Simulation summary

compound, symmetry, case, experiment, theory, remark, electron effective mass [m₀]
K2CuSb, Cmcm, -1% biaxial strain in the (001) plane, -, DFT-PBE, -, 0.43
Sr3ZrTi2O9, P-3m1, +0.75% shear strain between [11-20] and [0001], -, DFT-PBEsol, -, 0.58
SnPbO2, "Cmc21, #36", -, -, DFT (LDA), doubtful, 0.27
NaBiTi2O6, "I-42m, #121", -, -, DFT-PBEsol, doubtful, 0.89
Pb2TiSnO6, "Amm2, #38", +2.25% shear strain between [001] and [010], -, PBEsol+U, -, 0.42
In2GaAlS6, "R3, #146", R3 order with 88% unlike pairs, -, DFT (LDA), -, 0.10
SrPbTiSnO6, "P4/nmm, #129", -, -, mBJ, doubtful, 0.96
AlInPAs, "R3m, #160", "+1.6% biaxial strain in the (11-20) plane, other dimensions held", -, DFT-r2SCAN, -, 0.09
Cs2InGaSe4, I-42m, -, -, DFT-PBEsol, doubtful, 0.23
SrAl2TiO6, "P4/mmm, #123", -, -, DFT-PBEsol, -, 0.87
Pb3ZrTi2O9, "Pmm2, #25", -, -, GLLB-SC, doubtful, 1.56
CdSnO2, "P4/nmm, #129", at 2 GPa, -, rVV10, -, 0.61
TiSiC2, "P3m1, #156", -2.4% uniaxial strain along [11-20], -, DFT-PBEsol, -, 1.03
Mg2ZnO3, "P-3m1, #164", -, -, r2SCAN+D4, -, 0.34
ZrPbGeSiO8, P2, -, -, DFT-PBEsol, -, 0.36
K2Be2AsSb, P-6m2, -, -, SCAN, -, 0.47
tetragonal SrTiO3, -, -3.6% biaxial strain in the (001) plane, "unstrained SrTiO3 (I4/mcm): electron mass = 1.5 m_e (single crystal, quantum oscillations)", mBJ, -, 0.92
beta-Cu2HgI4, -, -, -, DFT-r2SCAN, -, 0.24
CsPt2Se3, R-3m, -, -, BLYP, -, 0.49
Na2HgO2, I4/mmm, +1.6% biaxial strain in the (001) plane, -, PW91, -, 0.56
InGa5P6, "P3m1, #156", -, -, DFT (LDA), -, 0.17
SnSe, Cmcm, -1.5% uniaxial strain along [100], -, LDA (VWN), -, 0.23
cubic SrZrO3, Pm-3m, at 7.5 GPa, -, WC, -, 0.48
Cs2LiVS4, "Fddd, #70", +1.2% uniaxial strain along [010], -, DFT-PBEsol, -, 1.51